First-principles data

Formula  Symmetry  System  Functional  Remark  Result  experiment
C40 WSi2  -  -  DFT (PBEsol)  -  volume per atom 13.3 Å3/atom  WSi2 (I4/mmm): volume = 13.48 Å³/atom (diffraction)
HfTaGe2Si2  C2, No. 5  -  SevenNet-0 (machine-learned potential)  -  heat of formation -0.42 eV per atom  -
TaSi3C2Ge2  P3m1  -  WC  doubtful: it includes the strain energy of another functional's geometry  heat of formation 0.18 eV per atom  -
In6AlBN2P6  Imm2, No. 44  uniaxial strain ε = +0.75% along [010]  PET-OMAD-S+D3(BJ) (machine-learned potential)  -  volume per atom 19.7 Å3/atom  -
Zn3GaAlO6  R3m, No. 160  uniaxial strain ε = +1.5% along [0001]  DFT (PBE)  -  effective mass of electrons 0.23 mₑ  -
Ge3N4  I-43d, No. 220  -  DFT (PBEsol)  without LO-TO splitting  highest-frequency Γ mode without LO–TO splitting 836 1/cm  Ge3N4 (Fd-3m): highest zone-centre phonon = 856 cm⁻¹ (powder, Raman spectroscopy)
InGa5N6  Cm, No. 8  biaxially strained by -2% in the (001) plane  DFT (PBE)  -  a-axis lattice constant 11.88 Å; b 3.207 Å; c 7.901 Å; density ρ 6.248 g/cc; nearest-neighbor distance averaged over all atoms 1.965 Å; shortest bond length from N to its first coordination sphere 1.926 Å  -
D022-TiGa3  I4/mmm  -  PET-OMAD-S (machine-learned potential)  -  volume per atom 15.2 Å3/atom  volume = 15.67 Å³/atom (diffraction)
SnSSe  P-3m1, No. 164  biaxially strained by -1.6% in the (0001) plane  DFT-LDA  -  computed E_g (direct) 1.023 eV  -
AgInSn  Cm, No. 8  biaxially strained by -1% in the (010) plane  RPBE  doubtful  average electron speed at the Fermi level 10.33 10⁵ m/s  -
MgGa2S2Se2  C2, No. 5  biaxially strained by +2.25% in the (001) plane  DFT (PBEsol)  -  harmonic mean of the directional hole effective masses 0.456 mₑ; average of the two in-plane principal stresses (tension taken as positive) 1.720 GPa  -
AgCuAl  Imm2, No. 44  -  PBEsol+D3(BJ)+SOC  doubtful: the k-mesh, or the interpolation on it, may be too coarse  average DOS within approximately ±0.2 eV of the Fermi level 0.221 states/eV per atom; average electron speed at the Fermi level 10.92 10⁵ m/s  -